DFT results

W [Pm-3n], (311) surface, 3.6 Å film; HSE06; theoretical band gap: 0.00 eV [lab value: bulk W (β, Pm-3n): band gap = 0 eV (a metal, no gap)]
monoclinic ordered Hf0.5Ti0.5O2 [#13]; r2SCAN0 (remark: doubtful: the cells may differ in a second way, such as a distortion that only some of them made, so their differences needn't come from the stated change); theoretical band gap: 5.99 eV [lab value: Hf0.5Ti0.5O2 (orthorhombic, Pbcn): optical gap = 3.42 eV (film, annealed, indirect allowed transition, XPS Hf:Ti 0.38:0.62, optical absorption)]
monoclinic Hf2TiSe2Te4 [#12], two-dimensional crystal, 1-layer; r2SCAN+D3(BJ); theoretical band gap: 0.00 eV
B20-type MnGe; HSE06; theoretical band gap: 0.00 eV [lab value: band gap = 0 eV (a metal, no gap)]
tetragonal Mg5Hf3(110) surface [#123], 6.6-Å-thick slab; HSEsol; theoretical band gap: 0.00 eV
trigonal Pb3P2Se6 [#147]; PBE0; theoretical band gap: 1.94 eV
orthorhombic CaNiGa4(001) surface [#51], 6.8-Å-thick slab; HSE06; theoretical band gap: 0.00 eV
tetragonal TaRuCu2(100) surface [#139], 9.1-Å-thick slab; HSE06; theoretical band gap: 0.00 eV
tetragonal YFe2GeP [#107]; PBEsol+SOC; theoretical band gap: 0.00 eV
tetragonal CaPtCuGa2(100) surface [#119], 4.1-Å-thick slab; HSE06; theoretical band gap: 0.00 eV
tetragonal Ta8Co(110) surface [#139], 20.3-Å-thick slab; HSE06; theoretical band gap: 0.00 eV
monoclinic BiSO3F [#11]; HLE16; theoretical band gap: 4.09 eV
Co3PtNi2, (001) film, about 10 Å thick, with Ru for the outermost Co; PBEsol+DMFT; theoretical band gap: 0.00 eV
monoclinic ordered Hf0.25Zr0.75S2 [#10]; rVV10; theoretical band gap: 0.83 eV
tetragonal Y3Rh2Ag [#123]; HSE06; theoretical band gap: 0.00 eV
monoclinic Bi2Sb4SeTe8 [#12], two-dimensional crystal, 1-layer; HSEsol; theoretical band gap: 1.00 eV
CoN [F-43m]; rSCAN; theoretical band gap: 0.00 eV
trigonal SiBiTe3 [#162], two-dimensional crystal, 2-layer slab; r2SCAN+D3(BJ); theoretical band gap: 1.42 eV [lab value: bulk SiBiTe3 (R-3): band gap = 0.25 eV (infrared absorption edge)]
ScInAl, (11-20) thin film, thickness ≈ 14 Å, Ga substituted for the outermost Al; HISS; theoretical band gap: 0.00 eV
monoclinic CoNi2Sn4 [#12]; r2SCAN+rVV10; theoretical band gap: 0.00 eV
Ge-III(100) surface, d_slab = 11.9 Å, hydrogen termination; r2SCAN; theoretical band gap: 1.31 eV
hexagonal IrRh3Cu3(0001) surface [#176], 10.8-Å-thick slab; HSE06; theoretical band gap: 0.00 eV
DyTiGe, (001) thin film, thickness ≈ 8 Å, Sc substituted for the outermost Dy; HSEsol; theoretical band gap: 0.00 eV
hexagonal DyCd2(11-20) surface [#191], 4.9-Å-thick slab; BEEF-vdW; theoretical band gap: 0.00 eV